Formula & Space group & System & Method & Remark & Result & measured \\
\hline
FeCu4Se4 (103) surface & I-42m, No. 121 & - & DFT (r2SCAN) & - & vacuum work function 5.5 eV & - \\
stannite Cu2CdGeSe4 & I-42m & - & derived from HSE06, and from the study of doping limits (r2SCAN+rVV10, against HSE06's band edges) & - & separation of the n-type and p-type Fermi-level pinning energies 0.60 eV & - \\
rutile titania & - & - & hybrid DFT (HSE06) & - & computed electronic band gap 3.4 eV & band gap = 3.1 eV (rutile, nominal reported gap) \\
Co4Fe3Ge & P4/mmm, No. 123 & - & DFT (r2SCAN) & - & elongation of the crystal's equilibrium form 1; Wulff shape flatness 1.01; mean specific surface energy of the Wulff polyhedron 2.41 J/m^2; energy of formation of a 5 nm nanocrystal 0.014 eV/atom; sphericity of the equilibrium crystal shape 0.95 & - \\
Fe3Th2B6 & Cmmm, No. 65 & - & DFT (r2SCAN) & - & elongation of the crystal's equilibrium form 1.05; Wulff shape flatness 1.07; Wulff area fraction of the main facet family 30 %; mean specific surface energy of the Wulff polyhedron 1.997 J/m^2; energy of formation of a 5 nm nanocrystal -0.225 eV/atom; sphericity of the equilibrium crystal shape 0.94 & - \\
BiNiO5As & P-1, No. 2 & neutral v_{O} & r2SCAN+U & - & total magnetic moment change ΔM upon vacancy formation 0.00 μ_B & - \\
ScHf2N3 & Immm & - & DFT (r2SCAN) & - & cell volume per atom 11 Å³/atom & - \\
Cu2ZnGeTe3Se & Cm & - & r2SCAN+rVV10 & - & formation energy -0.2 eV/atom & - \\
Zn2La4O & Fd-3m, No. 227 & - & RPBE & +1.02 eV on another face & RPBE adsorption energy of C 0.79 eV & - \\
brannerite-type cobalt metavanadate (111) surface & - & - & r2SCAN+U & - & γ_surf 0.7 J/m^2 & - \\
TiAlN2 & R-3m, No. 166 & - & DFT (r2SCAN) & - & compression modulus 281 GPa & - \\
silicon monoselenide (SiSe) & Pmma, No. 51 & - & DFT (r2SCAN) & - & optical dielectric constant calculated with r2SCAN 7.28 & - \\
AlRh4Mg3 & P4/mmm, No. 123 & - & DFT (r2SCAN) & - & formation energy -0.7 eV/atom & - \\
InSbSe3 & Pnma, No. 62 & - & HSE06+D3 & - & computed electronic band gap 1.5 eV & band gap = 0.92 eV (optical measurement) \\
Sn2Pt3Sb4 & Pm, No. 6 & H_{i} & DFT (r2SCAN) & - & H binding energy (one added atom) -0.38 eV; effective volume of one added hydrogen atom 4.5 Å³; total magnetic moment of the cell with one extra H atom relative to the pristine cell 0.00 μ_B & - \\
CuLaBaTe3 & Pnma, No. 62 & - & DFT (r2SCAN) & - & cell volume per atom 34 Å³/atom & volume = 32.60 Å³/atom (diffraction) \\